Computed values

In experiments on AgCl (Fm-3m), the volume is 21.33 Å³/atom (diffraction). With DFT-PBE, we obtain for rock-salt silver(I) chloride an atomic volume of 22.1 Å3/atom.